DFT results

| compound | space group | system | functional | remark | result | experimental value |
|---|---|---|---|---|---|---|
| AuGaZrO4 | P-1 | - | r²SCAN | - | formation energy -2.25 eV per atom | - |
| Sr3Sm4O9 | R3 | - | r2SCANh | 4f levels left out | calculated band gap 4.78 eV | - |
| CPN3 | C2 | - | r2SCAN+rVV10 | - | density 2.66 g/cm³; energy above competing phases 201 meV/atom; cohesive energy 5.19 eV/atom | - |
| Ag2Se | C2/m | - | HSE06 | - | calculated band gap 2.25 eV | Ag2Se (P212121): band gap = 0.2 eV (polycrystal) |
| TaFe3 | Cmcm | (010) surface | r²SCAN | - | surface energy 2.53 J/m² | - |
| Y2TaTe5 | P63/mmc | - | r2SCAN+rVV10 | - | density 6.42 g/cm³; energy above competing phases 167 meV/atom; cohesive energy 4.74 eV/atom; states at Fermi level 0.08 per eV per atom | - |
| Cu3O4 | P21/c | (10-1) slab | r²SCAN | - | work function 6.19 eV | - |
| Sr6Ge | P21/m | - | r²SCAN | - | largest atomic moment 0.10 μB; magnetisation 0.00 T; size of the spin polarisation at Fermi level 25 % | - |
| LuCo2Zn4 | I4/mmm | (211) surface | r²SCAN | - | surface energy 1.68 J/m² | - |
| V4SiO6 | Pnma | - | r2SCAN+U | - | formation energy -2.30 eV per atom | - |
| Ir3O5 | Pmn21 | - | r²SCAN | the magnetic order is undecided | net magnetic moment 0.00 μB per atom | - |
| SrVO3F | Pnma | - | r²SCAN | - | net magnetic moment 0.00 μB per atom | - |
| Sr2YCrO5 | P-421m | - | r2SCAN+U | - | net magnetic moment 0.00 μB per atom | - |
| ScIBr | R3m | - | r2SCAN+rVV10 | - | volume 29.4 Å³ per atom | - |
| KMnO2 | Cmcm | - | r2SCAN+U | - | density 3.04 g/cm³; energy above competing phases 49 meV/atom | - |
| Y2Zr2O2N2I3F | P-3m1 | - | r2SCAN+rVV10 | - | bulk modulus 53 GPa | - |
| Y2SnSe4 | R-3m | - | r²SCAN | - | volume 29.1 Å³ per atom | - |
| Li2GeIrO6 | Pnn2 | - | r²SCAN | - | net magnetic moment 0.00 μB per atom | - |
| ZnAl2SiO6 | Imma | - | r²SCAN | - | calculated band gap 4.62 eV | - |
| TiSi3 | Cmcm | - | r²SCAN | - | formation energy -0.07 eV per atom | - |
| Zr2Mn5Sn3 | P4mm | - | r²SCAN | - | density 7.10 g/cm³; energy above competing phases 14 meV/atom; cohesive energy 4.00 eV/atom; states at Fermi level 0.42 per eV per atom | - |
| HfAl3Si | Pmma | - | r²SCAN | - | density 5.88 g/cm³; energy above competing phases 49 meV/atom; cohesive energy 4.66 eV/atom; states at Fermi level 0.34 per eV per atom | - |
| Bi2GeTe4 | R-3m | - | r2SCAN+rVV10 | - | bulk modulus 32 GPa | - |
| Fe2Ni4H | Cmmm | - | r²SCAN | - | shear modulus 86 GPa; Young's modulus 227 GPa | - |